Relaxed structures from a DFT study of Fe on Si's site in ZrSiO4 (I41/amd)

They can include metastable forms and reference structures, such as a clean host or a free molecule. Learned potentials proposed many of the starting structures, and made any amorphous part.

A periodic cell (FeO64Si15Zr16, charge -4, net moment 2 μB), relaxed in DD-RSH-CAM with forces of up to 0.18 eV/Å left:
96
Lattice="6.6226 -6.6226 5.988 6.6226 6.6226 5.988 -6.6226 -6.6226 5.988" pbc="T T T"
O -1.118 -1.621 2.654
O 1.266 -1.623 2.7
Si 0.039 -1.645 3.744
Zr 3.253 1.673 3.796
O 3.315 -2.862 4.179
O 3.333 -0.441 4.178
O 0.02 -2.876 4.805
O 0.019 -0.473 4.857
Zr 0 -4.968 5.24
Si 3.318 -1.649 5.24
O -4.493 -4.987 5.62
O 4.495 -4.946 5.621
O -2.09 -4.987 5.675
O 2.091 -4.949 5.675
O 4.548 1.639 5.684
O 2.124 1.641 5.804
O 2.105 -1.652 6.3
O 4.526 -1.636 6.302
Si -3.321 -5.006 6.735
Si 3.322 -4.928 6.736
Zr -0.008 -1.665 6.736
Zr 6.64 -1.715 6.684
Zr 6.606 5.02 6.681
Si 3.366 1.62 6.79
O 6.629 -6.28 6.858
O 6.622 -3.659 6.862
O -0.013 -6.162 7.138
O 0.014 -3.772 7.137
O 6.614 0.449 7.17
O 6.631 2.86 7.17
O -3.345 -6.232 7.78
O 3.349 -6.086 7.825
O -3.344 -3.848 7.824
O 3.343 -3.702 7.779
O 3.372 0.395 7.84
O 3.391 2.787 7.874
Zr -3.326 -8.264 8.234
Zr 3.331 -8.26 8.234
Si 0 -4.967 8.233
Fe 6.617 -4.977 8.234
Zr 3.326 -1.671 8.234
Si 6.623 1.655 8.234
O -1.26 -8.218 8.627
O 1.132 -8.2 8.595
O -1.132 -1.737 8.593
O 1.261 -1.718 8.627
O 7.743 -1.689 8.644
O 5.358 -1.691 8.688
O -1.205 -4.976 9.298
O 1.205 -4.96 9.298
O 5.428 1.642 9.33
O 7.818 1.669 9.33
O 5.311 -4.956 9.609
O 7.932 -4.97 9.606
Si -0.035 -8.225 9.678
Si 0.035 -1.712 9.677
Si 6.584 -1.667 9.733
Zr 9.925 1.647 9.732
Zr 3.321 1.663 9.732
Zr 3.367 -4.984 9.786
O 3.318 -9.516 10.195
O 3.3 -7.058 10.193
O 3.289 -2.87 10.167
O 9.947 -2.876 10.193
O 3.309 -0.449 10.166
O 9.929 -0.418 10.195
O -0.016 -9.467 10.664
O 0.017 -0.469 10.661
O -0.016 -7.043 10.784
O 0.017 -2.893 10.784
O 6.605 -2.837 10.849
O 6.603 -0.435 10.793
Zr 0.001 -11.59 11.204
Si 3.318 -8.284 11.228
Zr -0.001 -4.969 11.228
Si 3.306 -1.662 11.228
Si 9.928 -1.649 11.228
Zr 6.623 -4.966 11.252
O 2.075 -4.951 11.672
O 4.499 -4.954 11.794
O 2.092 -8.265 12.263
O 4.549 -8.285 12.261
O 2.098 -1.677 12.289
O 4.518 -1.659 12.289
O 11.155 -1.67 12.262
O 8.698 -1.649 12.262
Zr 6.631 -1.646 12.724
Si 3.256 -4.933 12.779
O 6.629 -6.19 13.172
O 6.617 -3.744 13.172
O 3.251 -3.707 13.828
O 3.231 -6.099 13.863
Zr 3.293 -8.297 14.222
Si 6.623 -4.967 14.222
O 5.4 -4.962 15.271
O 7.846 -4.972 15.272

A periodic cell (FeO64Si15Zr16, charge +2, net moment 2 μB), relaxed in HSE06 with forces of up to 0.55 eV/Å left:
96
Lattice="6.6226 -6.6226 5.988 6.6226 6.6226 5.988 -6.6226 -6.6226 5.988" pbc="T T T"
O -1.208 -1.65 2.658
O 1.209 -1.65 2.658
Si 0 -1.647 3.747
Zr 3.42 1.656 3.74
O 3.317 -2.872 4.162
O 3.317 -0.432 4.163
O 0 -2.86 4.824
O 0 -0.404 4.8
Zr 0.001 -4.967 5.241
Si 3.314 -1.654 5.239
O 2.102 1.655 5.627
O -4.564 -4.964 5.679
O -2.109 -4.968 5.656
O 2.109 -4.968 5.656
O 4.565 -4.964 5.68
O 4.541 1.655 5.662
O 2.096 -1.652 6.317
O 4.536 -1.653 6.316
Si -3.322 -4.967 6.733
Si 3.323 -4.967 6.733
Zr 0 -1.669 6.735
Zr 6.623 -1.539 6.74
Si 3.308 1.655 6.728
Zr 6.623 4.861 6.742
O 0 -6.185 7.15
O 6.625 -6.185 7.179
O 0 -3.751 7.15
O 6.624 -3.75 7.185
O 6.623 0.461 7.16
O 6.623 2.854 7.159
O -3.318 -6.175 7.824
O 3.319 -6.175 7.824
O -3.319 -3.759 7.823
O 3.32 -3.759 7.824
O 3.308 0.443 7.807
O 3.307 2.868 7.807
Zr -3.305 -8.285 8.234
Zr 3.306 -8.285 8.233
Si 0.001 -4.968 8.21
Fe 6.624 -4.979 8.232
Zr 3.305 -1.649 8.233
Si 6.623 1.658 8.258
O 5.415 -1.665 8.644
O 7.831 -1.664 8.644
O -1.213 -8.285 8.66
O 1.213 -8.284 8.66
O -1.212 -1.653 8.66
O 1.212 -1.652 8.66
O -1.196 -4.967 9.309
O 1.196 -4.967 9.309
O 5.404 -4.973 9.286
O 7.841 -4.972 9.288
O 5.406 1.657 9.318
O 7.839 1.657 9.318
Si 0 -8.284 9.739
Zr 3.203 -4.967 9.728
Si 0 -1.654 9.739
Si 6.623 -1.666 9.734
Zr 3.324 1.656 9.73
Zr 9.922 1.656 9.731
O 3.308 -0.44 10.15
O 3.307 -9.494 10.15
O 3.307 -7.055 10.15
O 3.308 -2.879 10.151
O 9.938 -2.879 10.151
O 9.939 -0.44 10.15
O 0 -9.488 10.842
O 0 -7.05 10.805
O 0 -2.885 10.806
O 6.623 -2.908 10.788
O 6.623 -0.452 10.81
O 0 -0.448 10.839
Zr 0 -11.595 11.13
Si 3.309 -8.276 11.227
Zr 0 -4.967 11.228
Si 3.309 -1.658 11.228
Si 9.937 -1.658 11.228
Zr 6.623 -4.968 11.33
O 2.082 -4.967 11.65
O 4.521 -4.968 11.615
O 2.088 -8.275 12.304
O 4.526 -8.274 12.305
O 2.088 -1.659 12.305
O 4.527 -1.66 12.305
O 8.719 -1.659 12.305
O 11.158 -1.659 12.304
Si 3.315 -4.967 12.716
Zr 6.623 -1.645 12.726
O 6.623 -6.18 13.147
O 6.623 -3.757 13.147
O 3.315 -6.179 13.795
O 3.316 -3.755 13.795
Zr 3.318 -8.272 14.222
Si 6.623 -4.968 14.222
O 5.412 -4.969 15.297
O 7.834 -4.969 15.298
